Crystal	Symmetry	System	Method	Remark	Result	lab value
MgReN2	P63/mmc	(11-20) surface, 5.8 Å film	r²SCAN	-	electronic density of states near the Fermi level (within about 0.2 eV) 0.501 states/eV per atom	-
ordered CaSe0.5Te0.5(11-20) surface	R-3m	8.7 Å film	GGA-PBE	-	E_vac − E_VBM 4.51 eV	-
In2ClBr	Amm2	sheet, 2 layers	rev-vdW-DF2	-	mh* (harmonic average over directions) 0.252 mₑ	-
Cs2CoNiCl6	P-3m1	-	optB88-vdW	doubtful: it includes the strain energy of another functional's geometry	ΔH_mix relative to CsNiCl3 (P63/mmc) and CsCoCl3 (P63/mmc) -0.358 meV per atom	-
BiSbSeTe2	R3m	-	r2SCAN+D3(BJ)	-	average volume per atom 31.9 Å³ per atom	-
Zn2Mg2H5F3	Cm	-	PET-MAD-S 1.6 (machine-learned potential)	doubtful: the cell and its end members may not have kept one structure	ΔH_mix relative to MgZnF4 (P-421m) and MgZnH4 (P-421m) 0.071 meV per atom	-
ordered Hf0.5Zr0.5SiO4	I-4m2	Va_O^{0} defect (site 1 of 2), 36-atom cell	HSE06@PBE	-	theoretical maximum gap around the Fermi energy 4.180 eV; theoretical HOMO-LUMO energy gap ΔEHL 4.180 eV	-
CdHgTe2	R3m	Sb substituting for Te (next to 3 Cd and 1 Hg), 1 in 14	GGA-PBE	-	a-axis lattice constant 4.694 Å; lattice parameter c 23.00 Å; mean distance between the dopant and its 4 nearest neighbours 2.787 Å; relative change in volume per atom -0.499 %	-
Ga3Al2BN6	P3m1	-	PET-OMat-S (machine-learned potential)	-	average volume per atom 10.3 Å³ per atom	-
TiRuO4(0 1 0) surface	Cmmm	13.3 Å film	GGA-PBE	-	electronic density of states near the Fermi level (within about 0.2 eV) 0.511 states/eV per atom; spin polarisation of the electronic states near the Fermi level -19.34 %; highest spin magnetic moment among all atomic sites 0.911 Bohr magnetons	-
TaNbSi2C4	P3m1	Ga substituting for Si (site 1 of 2), 1 in 8	PET-OMat-S (machine-learned potential)	-	ΔE_sub 0.73 eV	-
ordered NbWS2.5Te1.5	Pm	-	GGA-PBE	-	theoretical VBM–CBM gap 0.00 eV	-
PtHfSe2Te2	P3m1	Va_Hf^{0} defect, 24-atom cell, from the pure elements	rVV10	-	formation energy 4.02 eV	-
Zn2CaP2	P-3m1	Va_Zn^{0} defect, 30-atom cell	GGA-PBEsol	-	average outward relaxation of the first-neighbor shell around the defect -0.004 Å; max. displacement of host atoms 0.115 Å	-
FeMnSSe	R3m	(11-20) surface, 3.5 Å film	WC	-	net spin moment 1.22 μB/atom	-
ScInGa2O6	P-3m1	(10-10) surface, 8.6 Å film	PBE+rVV10L	doubtful: it includes the strain energy of another functional's geometry	surface energy 1.08 J m-2	-
rucklidgeite (Bi2PbTe4)	R-3m	sheet, 1 layer	HSE	-	theoretical VBM–CBM gap 1.40 eV	Bi2PbTe4 (R-3m): band gap 0.23 eV (an indirect gap, at 17 K, by angle-resolved photoemission, on a single crystal)
SnC	P6_3mc	Va_C^{0} defect (site 1 of 2), 32-atom cell, Sn-rich	PET-OMat-S (machine-learned potential)	-	formation energy 1.81 eV	-
AuAgZn2	Fm-3m	neutral Ag vacancy, 32-atom cell, from the pure elements	PET-OMat-S (machine-learned potential)	-	formation energy 0.08 eV	-
Ga6MnLa2(1 1 1) surface	Fm-3m	5.1 Å film	DFT-LDA	-	electronic density of states near the Fermi level (within about 0.2 eV) 0.723 states/eV per atom; spin polarisation of the electronic states near the Fermi level -9.62 %; highest spin magnetic moment among all atomic sites 2.107 Bohr magnetons	-
Ge3H	-	sheet	GGA-PBE	-	E_vac − E_VBM 4.25 eV	-
ordered Mg0.5Zn0.5O(11-20) surface	R3m	4.9 Å film	PBE0@PBE	-	theoretical lowest direct bandgap 4.694 eV	Mg0.5Zn0.5O (alloy, P63mc): band gap 4.5 eV (film)
In2Al3Sb5	R3m	(11-20) surface, 6.7 Å film	GGA-PBEsol	-	E_vac − E_VBM 4.82 eV	-
Sn2La(1 0 0) surface	Cmmm	6.8 Å film	GGA-PBEsol	-	mean nearest-neighbour distance 3.217 Å; extent of the slab's atomic coordinates along the surface normal 4.892 Å; closest atom–atom distance 3.175 Å	-